DFT results

Li3O12Sm3Te2 [Ia-3d, no. 230] by r²SCANh, of the electrons alone, at long wavelengths → optical anisotropy Δn 0.000, refraction index 1.860
Al2Fe3Si3 [P-4n2, no. 118] by DFT (r2SCAN) → total magnetic moment per atom 0.00 μ_B/atom
AgCuO2 [P2/m] by r²SCAN+U → average volume per atom 12.6 A^3/atom [lab value: AgCuO2 (R-3m): volume = 12.39 Å³/atom (diffraction)]
Cs4KNiO4 [Pbca, no. 61] by r²SCAN+U → density ρ 4.49 g/cc, formation energy ΔE_cp relative to the most competing phases 17 meV atom⁻¹
Bi2O7Se2 [P42/ncm, no. 138] by r²SCAN+rVV10 → total magnetic moment per atom 0.00 μ_B/atom
C2MoNb [P63/mmc, no. 194] by DFT (r2SCAN) → ΔH_f -0.29 eV/atom
Al6Ga5Nb3O24Zn(10-1) surface [Cm, no. 8] by DFT (r2SCAN) → γ_surf 1.10 J/m²
MgRu5Sc4 [P4/mmm, no. 123] by DFT (r2SCAN) → density ρ 7.35 g/cc, formation energy ΔE_cp relative to the most competing phases 81 meV atom⁻¹, cohesive energy E_c 5.32 eV/atom, density of states at the Fermi level 0.92 per eV per atom
CdSb-type AsZn, temperature: 300, bands: hse06, carriers: electrons, doping: 19 by strained cells' levels (r²SCAN, without spin-orbit coupling) → deformation potential Ξ of the conduction band 2.6 eV
Ag4Ba4K2Li2Po3Te9 [Pmm2, no. 25], wavelength: 633, thickness: 10 by r²SCAN+rVV10, from the optical spectrum → plasma frequency of the Drude term 4.27 eV
2H-S2W [P63/mmc, no. 194] by r²SCAN+rVV10 → average volume per atom 18.3 A^3/atom [lab value: volume = 17.68 Å³/atom (diffraction)]
AlMgY [P63/mmc, no. 194] by DFT-PBEsol → average volume per atom 22.8 A^3/atom
As3Ba4 [I-43d, no. 220] by DFT (LDA) → total magnetic moment per atom 0.00 μ_B/atom
BeCdP4Zn2 [P21, no. 4] by DFT (r2SCAN) → ΔH_f -0.17 eV/atom
SC16 AsGa by r²SCAN+rVV10 → ΔH_f -0.29 eV/atom [lab value: AsGa (F-43m): formation enthalpy = -71 kJ/mol (298 K)]
Ga3S4 [Fd-3m, no. 227] by DFT (r2SCAN) → modulus of rigidity 26 GPa, modulus of elasticity 71 GPa